Calculated properties

According to DFT-r2SCAN, TaSi2 (Cmcm) has an average DOS within approximately ±0.2 eV of the Fermi level of 0.367 states/eV per atom, an intraband plasma frequency ωp (isotropic average) of 4.603 eV and an orientationally averaged ρλ figure of merit of 14.14 10⁻¹⁶ Ω m². Measurements on TaSi2 (P6222) find a plasma energy of 2.7 eV (optical). At the DFT-r2SCAN level, WTi5 (R32) (remark: without LO-TO splitting) shows a maximum zone-center phonon frequency (no LO-TO splitting) of 303 cm⁻¹. At the DD-r2SCANH level, r-BN (R3m) (at 3 GPa) shows a calculated minimum direct energy gap of 7.184 eV. Experimentally, BN (hexagonal (layered), P63/mmc) has a smallest direct gap of 6.42 eV (film, 300 K, photocurrent excitation spectroscopy). At the DFT-r2SCAN level, CdCl6CsTl (P312, trigonal) ((0001) in-plane biaxial strain of +1.5%, no out-of-plane cell relaxation) (remark: without LO-TO splitting) shows a maximum zone-center phonon frequency (no LO-TO splitting) of 242 cm⁻¹. At the DFT-HSE06 level, CPSc2 (R-3m, rhombohedral) shows a ΔHf of -0.95 eV per atom. According to DFT-r2SCAN, Cu3HfTi2 (P-3m1, trigonal) has a magnetic moment per atom of 0.48 μ_B/atom. According to OFR2, InLuMg2Y2 (P-3m1, trigonal) (biaxially strained by +1.5% in the (0001) plane) has a cell volume per atom of 26.2 Å^3/atom. At the PET-MAD-S 1.6 (machine-learned potential) level, Cl4KPdRb (Pmmm, orthorhombic) shows a bulk modulus B of 16 GPa. According to DFT-PBEsol, Ga2GeMgN4 (Pm, monoclinic) has a ΔHf of -0.60 eV per atom. According to DFT-PBEsol, Pb4SSe4Sr (Immm, orthorhombic) has a bulk modulus B of 53 GPa. At the r2SCAN+rVV10 level, AlHf2N MAX phase shows a cell volume per atom of 15.5 Å^3/atom. According to DFT-PBEsol, MgPbS2 (R-3m, rhombohedral) has a cell volume per atom of 21.5 Å^3/atom. At the evGW0@r2SCAN level, Hg4Pb2S3Se3 (P1, triclinic) (biaxially strained by +3% in the (001) plane) shows a calculated electronic band gap of 2.16 eV. According to SevenNet-l3i5 (machine-learned potential), I2O6RbTl (Pm, monoclinic) has a ΔHf of -0.79 eV per atom. According to DFT-PBEsol, B7Bi3P2Sb2 (R3m, rhombohedral) (under 2.5 GPa pressure) (remark: without LO-TO splitting) has a maximum zone-center phonon frequency (no LO-TO splitting) of 763 cm⁻¹. At the DFT-PBEsol level, Nb4NiRu (P2/m, monoclinic) (remark: doubtful: it relaxed to a cell whose proportions differ from the given one's by over 8%) shows a cell volume per atom of 15.9 Å^3/atom. According to optPBE-vdW, Al3Co3Li3Nb2V (Imm2, orthorhombic) (remark: doubtful) has a direction-averaged hole mass mh (harmonic mean) of 0.388 m₀. According to DFT-r2SCAN, CuNb2Sb3 (P-4m2, tetragonal) (-1.5% uniaxial strain parallel to [001]) has a lattice parameter along the a axis of 3.778 Å, a c lattice constant of 8.283 Å, a density of 8.632 g/cm^3, a mean NN distance of 2.795 Å, a shortest Nb–neighbor distance in the first coordination shell of 2.857 Å and a maximum first-shell Nb–neighbour separation r_max of 2.971 Å. At the rVV10 level, Mn2S6Sn (P-3m1, trigonal) (using the TiMn2S6 cell parameters) shows an average DOS within approximately ±0.2 eV of the Fermi level of 0.233 states/eV per atom, a spin polarisation near the Fermi level of -56.51 % and a maximum spin magnetic moment on a single atom of 2.828 μ_B. At the DFT (LDA) level, Pt3Rh (Pm-3m, cubic) (under 6 GPa pressure) shows a cell volume per atom of 14.1 Å^3/atom. According to DFT-HSE06, monoclinic hafnium(IV) oxide (under 4 GPa pressure) has a calculated minimum direct energy gap of 5.811 eV. Experiment gives HfO2 (monoclinic, P21/c) at ambient pressure a smallest direct gap of 5.61 eV (powder, 300 K, diffuse reflectance). At the DFT-PBEsol level, RbC2O2 (C2/m) shows an average distance from the Rb site to its 6 nearest neighbors of 2.915 Å. At the HISS+SOC level, AgGaHg2S4 (I-42m, tetragonal) (biaxially strained by -1% in the (001) plane) shows a calculated minimum direct energy gap of 1.735 eV, an elastic strain energy of 0.860 meV per atom and an average in-plane stress (σxx + σyy)/2 (tensile > 0) of -0.604 GPa. According to PET-MAD-S 1.6 (machine-learned potential), In2Al2PAs3 (P3m1) (-1.2% biaxial strain in the (10-10) plane) has a cell volume per atom of 24.6 Å^3/atom. At the DFT-r2SCAN level, Au2BaSb2 (P2_1/m, monoclinic) (remark: without LO-TO splitting) shows a maximum zone-center phonon frequency (no LO-TO splitting) of 154 cm⁻¹. According to HISS, CY3Zn (Pm-3m, cubic) has an average DOS within approximately ±0.2 eV of the Fermi level of 0.958 states/eV per atom. At the SevenNet-l3i5 (machine-learned potential) level, Rb2TeO2F4 (I4/m) shows a C44 of 6.27 GPa, a νH of 0.251, a polycrystalline longitudinal sound velocity of 2.231 km s⁻¹, a speed of sound (shear waves, polycrystal) of 1.286 km s⁻¹ and a Debye temperature ΘD from the average sound velocity of 154.7 K. At the DFT-r2SCAN level, Au3KNa2PSb (R3m, rhombohedral) shows a cell volume per atom of 25.0 Å^3/atom. At the DFT-HSE06 level, InGa4PAs4 (R3m) shows a calculated minimum direct energy gap of 0.841 eV and a direction-averaged hole mass mh (harmonic mean) of 0.171 m₀. At the DFT-r2SCAN level, C2Ge3Sn (Cm, monoclinic) shows a cell volume per atom of 16.5 Å^3/atom. According to DFT-PBEsol, Mo4Rh (R-3m, rhombohedral) has a (ρλ)_c of 6.647 10⁻¹⁶ Ω m², a νH of 0.338, a polycrystalline longitudinal sound velocity of 6.135 km s⁻¹, a speed of sound (shear waves, polycrystal) of 3.035 km s⁻¹ and a Debye temperature ΘD from the average sound velocity of 410.6 K. At the DFT-HSE06 level, AlPtY2 (Amm2, orthorhombic) (using the La2PtAl cell parameters) shows an average DOS within approximately ±0.2 eV of the Fermi level of 0.757 states/eV per atom and a mean Fermi speed of 3.927 10⁵ m/s.